Crystal, Space group, System, Method, Volume [Å³/atom], observed
wurtzite MgSe, -, biaxially strained by -2.4% in the (10-10) plane, PBEsol, 25.6, -
Ca3La3Rh3PdPt2, C2, -, HISS, 23.5, -
magnesium cadmium zinc selenide Mg2CdZnSe4, P-42m, -, SevenNet-0 (machine-learned potential), 26.8, -
TaNb3Ti2C3, P3m1, -, r2SCAN+rVV10+SOC, 13.6, -
PbAt2, P63mc, [11-20] axis strained uniaxially by +1.2%, LDA, 41.7, -
BaPbBO3Br, P3, -, SevenNet-0 (machine-learned potential), 23.9, -
GaBAsSb, Pmm2, at 3 GPa, r2SCAN, 19.8, -
cubic HgTe, F-43m, [110] axis strained uniaxially by -1%, Stillinger-Weber (force field), 33.6, unstrained HgTe (F-43m): volume = 34.01 Å³/atom (diffraction)
NiCuTe, F-43m, at 15 GPa, HSE06, 14.8, -
ZrSn2S2Se4, P3m1, [0001] axis strained uniaxially by -2.4%, HSE06+D3(BJ), 23.0, -
lithium niobium oxide Li3NbO4, I4/mmm, at 6 GPa, PBEsol, 8.4, "Li3NbO4 (C2/m) at ambient pressure: volume = 9.39 Å³/atom (20 K, diffraction)"
calcium cadmium oxide CaCdO2, P3121, -, SCAN+rVV10, 16.2, -